Calculated properties

We ran DFT (r2SCAN) on YbNiSb (space group F$\bar{4}$3m) and found that its largest local moment is 0.51 μB and its magnitude of the spin polarization at the Fermi level is 2 %.
When SiNBr (space group Pca2$_1$) is calculated with hybrid DFT (HSE06), the calculated E$_g$ is 5.76 eV.
We ran DFT (r2SCAN) on Hg$_2$BeSnS$_4$ (space group I$\bar{4}$2m) and found that its magnetic moment is 0.00 μB/atom.
When Ca$_2$PbO$_4$ (space group Pbam) is calculated with hybrid DFT (HSE06), the calculated E$_g$ (direct) is 3.12 eV, the calculated E$_g$^SOC is 2.88 eV, the mass density is 6.06 g/cm³ and the E$_{hull}$ (compound itself excluded from the hull) is -34 meV/atom. When it is measured, the band gap is 2.94 eV (orthorhombic, powder).
When SrHfSe$_3$ (space group Cmcm) is calculated with r2SCAN+rVV10, the magnetic moment is 0.00 μB/atom.
When ThSiS (space group I4/mmm) is calculated with r2SCAN+rVV10, the bandwidth of hyperbolic dispersion is 0.81 eV, the chroma √(a*² + b*²) is 1, the CIE L* is 68, the a* (+ red, − green) is -1, the CIELAB yellow-blue coordinate b* is 0.00 and the smallest principal value of ħω_p is 1.05 eV.
When V$_6$RhSi (space group Pm$\bar{3}$) is calculated with DFT (r2SCAN), the magnetic moment is 0.00 μB/atom.
We ran r2SCAN+U+rVV10 on GaCrO$_3$ (space group R3c) and found that its average electron effective mass is 2.11 mₑ.
We ran DFT (r2SCAN) on Na$_2$Nb$_4$O$_{11}$ (space group R3c) and found that its magnetic moment is 0.00 μB/atom.
We ran r2SCAN+rVV10 on CsIBr (space group I4/mmm) and found that its atomic volume is 47.0 A^3/atom.
When ScGaOBr$_2$ (space group Cmcm) is calculated with hybrid DFT (HSE06), the calculated E$_g$ (direct) is 3.67 eV.
We ran DFT (r2SCAN) on La$_3$Ag$_3$Sb$_4$ (space group I$\bar{4}$3d) and found that its formation enthalpy is -0.90 eV/atom.
When LaRuGe (space group P4/nmm) is calculated with r2SCAN+rVV10, the La EFG V$_{zz}$ is -4.46 10²¹ V/m², the asymmetry parameter of the electric field gradient at the lanthanum site is 0.00 and the highest ¹³⁹La NQR frequency is 4.76 MHz.
When KScSe$_2$ (space group R$\bar{3}$m) is calculated with r2SCAN+rVV10, the frequency of the lowest-lying optical mode is 114 cm⁻¹ and the frequency of the highest optical mode at the Γ point (LO–TO splitting included) is 299 cm⁻¹.
We ran DFT (r2SCAN) on CaSiH (space group Cmcm) and found that its atomic volume is 16.8 A^3/atom.
When KPb$_3$SbTe$_5$ (space group C2/m) is calculated with r2SCAN+rVV10, the mass density is 6.81 g/cm³, the E$_{hull}$ (compound itself excluded from the hull) is 11 meV/atom and the atomization energy per atom is 3.08 eV/atom.